Computed values

| Formula | Symmetry | System | Functional | Remark | Result | lab value |
|---|---|---|---|---|---|---|
| cubic Ta6NiPt | Pm-3, no. 200 | - | PET-OMat-S (machine-learned potential) | - | formation enthalpy -0.3 eV atom⁻¹ | - |
| orthorhombic NaSnBr3 | Cmc2_1, no. 36 | - | HLE16 | - | CBM effective mass 0.98 m0 | - |
| orthorhombic WO2Cl2 | Pmc2_1, no. 26 | - | rVV10 | - | cell volume per atom 24 Å³/atom | - |
| tetragonal Cs2ThBr5I | I4mm, no. 107 | - | HSE | - | cell volume per atom 44 Å³/atom | - |
| tetragonal Co2VSi3 | P-4m2, no. 115 | - | PET-OMat-S (machine-learned potential) | - | elastic constant C44 58.85 GPa; Voigt-Reuss-Hill Poisson ratio ν_VRH 0.330; polycrystalline longitudinal elastic wave velocity v_l 6.813 km s⁻¹; shear sound speed (polycrystalline) 3.431 km s⁻¹; elastic Debye temperature θ_D 485.8 K | - |
| MgTaAu2 | Pmmm | - | GGA-PBEsol | - | K_0 137 GPa | - |
| LaAu2Sn2 | I4/mmm | on the lattice of LaAu2Ge2 | HSEsol | - | minimum optical phonon frequency ω_min at the Γ point (imaginary modes negative) -49.11 1/cm | - |
| trigonal K3HCl2 | P-3m1, no. 164 | - | r2SCAN+rVV10 | - | CBM effective mass 0.48 m0 | - |
| 2H-CuAlO2 | P63/mmc | -1.5% uniaxial strain along [1-100] | GGA-PBEsol | - | strain-induced change in total energy 2.245 meV/atom; uniaxial normal stress (compression negative) -4.235 GPa | - |
| triclinic Ba2LaRuO6 | P-1, no. 2 | +1% (100) biaxial strain | rev-vdW-DF2 | not the ground state | maximum local spin moment 1.946 μB | unstrained Ba2LaRuO6 (P-1): ordered moment = 1.96 μB (powder, for Ru, neutron diffraction) |
| cinnabar (HgS) | P3_221, no. 154 | +0.8% (11-20) biaxial strain | PET-MAD-S 1.6+D3(BJ) (machine-learned potential) | without LO-TO splitting | top zone-centre optical mode 337 1/cm | unstrained HgS (P3121): highest zone-centre phonon = 342 cm⁻¹ (Raman and infrared spectroscopy) |
| rhombohedral Zr2AlN | R-3m, no. 166 | - | HSE | - | calculated VBM–CBM gap 0.0 eV | - |